First-principles data

| Compound | Space group | experiment | Method | Remark | Result |
|---|---|---|---|---|---|
| NaAgIn₂S₄ | #12 | - | PET-MAD-S 1.6+D3(BJ) (machine-learned potential) | - | VRH shear modulus G 21.40 GPa; Hill-averaged Young's modulus 57.66 GPa; VRH Poisson's ratio 0.347; aggregate compressional wave velocity V_P 4.277 km/s; transverse wave speed c_T in a polycrystalline solid 2.068 km/s; elastic Debye temperature θ_D 253.8 K |
| ordered Cd₀.₁₂₅Zn₀.₈₇₅Te | #160 | - | PET-OMAD-S (machine-learned potential) | - | VRH shear modulus G 21.32 GPa; Hill-averaged Young's modulus 55.64 GPa; elastic stiffness constant C11 80.09 GPa; elastic stiffness constant C12 32.97 GPa; elastic stiffness constant C13 28.39 GPa; elastic stiffness constant C33 87.71 GPa |
| MgCdZn₂O₄ | #160 | - | SevenNet-0 (machine-learned potential) | - | VRH shear modulus G 30.89 GPa; Hill-averaged Young's modulus 84.95 GPa; elastic stiffness constant C11 164.2 GPa; elastic stiffness constant C12 84.97 GPa; elastic stiffness constant C13 80.15 GPa; elastic stiffness constant C33 202.9 GPa |
| Ga₆O | #166 | - | MACE-MPA-0 (machine-learned potential) | - | VRH shear modulus G 21.11 GPa; Hill-averaged Young's modulus 54.07 GPa; elastic stiffness constant C11 82.53 GPa; elastic stiffness constant C12 32.65 GPa; elastic stiffness constant C13 22.09 GPa; elastic stiffness constant C33 58.93 GPa |
| Li₄SrSe₂Br₂ | #123 | - | DFT (PBE) | - | VRH shear modulus G 10.70 GPa; Hill-averaged Young's modulus 27.99 GPa; elastic stiffness constant C11 45.32 GPa; elastic stiffness constant C12 14.41 GPa; elastic stiffness constant C13 14.82 GPa |
| bronze-phase TiO₂ | - | TiO2 (P42/mnm): longitudinal speed of sound = 9.26 km/s (Voigt-Reuss-Hill average of measured elastic constants); TiO2 (phase not stated): Young's modulus = 290 GPa (ceramic); TiO2 (rutile, P42/mnm): shear modulus = 111 GPa, Poisson's ratio = 0.28, transverse speed of sound = 5.4 km/s (single crystal); TiO2 (tetragonal): Debye temperature = 760 K (single crystal) | Buckingham (force field) | - | VRH shear modulus G 52.55 GPa; Hill-averaged Young's modulus 143.9 GPa; VRH Poisson's ratio 0.370; aggregate compressional wave velocity V_P 8.284 km/s; transverse wave speed c_T in a polycrystalline solid 3.767 km/s; elastic Debye temperature θ_D 553.2 K |
| Ti₃Ag | #221 | - | MACE-MPA-0 (machine-learned potential) | - | VRH shear modulus G 17.40 GPa; Hill-averaged Young's modulus 49.62 GPa; elastic stiffness constant C11 114.8 GPa; elastic stiffness constant C12 109.3 GPa; elastic stiffness constant C44 45.76 GPa; VRH Poisson's ratio 0.426 |
| ordered Hg₃P₀.₅As₁.₅ | #166 | - | SevenNet-0 (machine-learned potential) | doubtful: it relaxed to a cell whose proportions differ from the given one's by over 8% | VRH shear modulus G 6.47 GPa; Hill-averaged Young's modulus 18.53 GPa; elastic stiffness constant C11 49.52 GPa; elastic stiffness constant C12 36.43 GPa; elastic stiffness constant C13 50.53 GPa; elastic stiffness constant C33 75.60 GPa |